{"formula": "L12 trinickel aluminide", "case": "(110) biaxial strain, ε = +3.6%", "xc": "SOGGA", "volume [Å^3/atom]": 11.4}
{"formula": "La2CdSi", "sg": "Fm-3m", "xc": "WC", "theoretical VBM–CBM gap [eV]": 0.00}
{"formula": "Mg6SO3Se2", "sg": "P1", "xc": "SCAN+rVV10", "volume [Å^3/atom]": 17.0}
{"formula": "tetragonal Ta4Nb4Ni3Pd", "sg": "#107", "xc": "MACE-MPA-0 (machine-learned potential)", "Hill shear modulus [GPa]": 69.76, "polycrystalline Young's modulus (Hill) [GPa]": 186.8, "highest zone-center phonon frequency of the computed cell [1/cm]": 217.2, "enthalpy of mixing ΔH_mix from the P4/nmm end members TaNbPd and TaNbNi [meV atom⁻¹]": 18.00, "Poisson's ratio (Voigt–Reuss–Hill average)": 0.339, "polycrystalline P-wave velocity [km/s]": 4.911}
{"formula": "Sc2AuIn", "sg": "P4/mmm", "case": "at 2 GPa", "xc": "LDA", "remark": "doubtful", "average electron speed at the Fermi level [10⁵ m/s]": 3.245}
{"formula": "orthorhombic Cu2CdPbS2Se2", "sg": "#42", "case": "lattice parameters set to Cu2CdVS2Se2 values", "xc": "r²SCAN", "DOS within ~0.2 eV of E_F [states/eV per atom]": 0.103}
{"formula": "orthorhombic Pd3In", "sg": "#59", "measured": "Pd3In (I4/mmm): formation enthalpy = -212.6 kJ/mol (powder, 320 K, liquid-tin solution calorimetry)", "xc": "r²SCAN+rVV10", "E_form [eV per atom]": -0.51}
{"formula": "rhombohedral ordered NbGa0.5Al1.5", "sg": "#166", "xc": "LDA", "DOS within ~0.2 eV of E_F [states/eV per atom]": 0.596}
{"formula": "SnPtS2Se2", "sg": "P3m1", "xc": "r²SCAN-L", "remark": "doubtful: it includes the strain energy of another functional's geometry", "E_form [eV per atom]": -0.41}
{"formula": "CsCu2F3", "sg": "Immm", "xc": "GGA-PBEsol", "min. optical phonon freq. at Γ (imag. as negative) [1/cm]": -50.21}
{"formula": "trigonal CoPdSn2", "sg": "#164", "case": "lattice parameters set to CoCuSn2 values", "xc": "HSE", "DOS within ~0.2 eV of E_F [states/eV per atom]": 0.405, "average electron speed at the Fermi level [10⁵ m/s]": 8.680}
{"formula": "monoclinic LuScCF2", "sg": "#12", "xc": "rVV10", "volume [Å^3/atom]": 14.1}
{"formula": "monoclinic TaMo3CN", "sg": "#8", "xc": "LDA", "DOS within ~0.2 eV of E_F [states/eV per atom]": 0.566}
{"formula": "Sn2PbS2I2", "sg": "C2/m", "xc": "GGA-PBEsol", "remark": "doubtful", "ε_s": 44.7}
{"formula": "damiaoite (PtIn2)", "case": "[110]–[001] shear strain: +4.5%", "xc": "HSEsol", "DOS within ~0.2 eV of E_F [states/eV per atom]": 0.324, "average electron speed at the Fermi level [10⁵ m/s]": 13.23, "strain energy E_s [meV atom⁻¹]": 6.259, "shearing stress [GPa]": 1.853}
{"formula": "tetragonal Ti5WZn2", "sg": "#139", "xc": "HSE", "DOS within ~0.2 eV of E_F [states/eV per atom]": 0.782}